Calculated properties

PBE run on orthorhombic Sn2Mn3V2Ta (Amm2) (remark: doubtful: it includes the strain energy of another functional's geometry) finished: E_form = 0.07 eV per atom
MACE-MPA-0 (machine-learned potential) run on SrRuO3 (I4/mcm) finished: mean atomic volume = 12.5 Å³ per atom [experimental value: SrRuO3 (Pnma): volume = 12.08 Å³/atom (diffraction)]
PBE+D3(BJ) run on PtSeTe (P3m1), sheet, 3 layers finished: energy of cleavage = 0.91 J m⁻²
PBE run on 2H-carborundum(10-10) (P63mc), 8.0 Å thick hydrogen-passivated film finished: theoretical VBM–CBM gap = 2.93 eV [experimental value: bulk SiC (2H, P63mc): band gap = 3.2 eV]
r²SCAN+rVV10 run on Sn3SSe5 (Cm), sheet, 4 layers (remark: doubtful) finished: valence band maximum below the vacuum level = 6.20 eV
PET-OMat-S (machine-learned potential) run on trigonal TaYBe2Si2 (P-3m1) finished: mean atomic volume = 14.9 Å³ per atom
PBE run on tetragonal W3TaCN3 (P4mm) finished: density of states within about 0.4 eV of the Fermi energy = 0.390 states/eV per atom
MACE-MPA-0+D3(BJ) (machine-learned potential) run on monoclinic HfIn4GeSi2O14 (Cm) finished: mean atomic volume = 13.2 Å³ per atom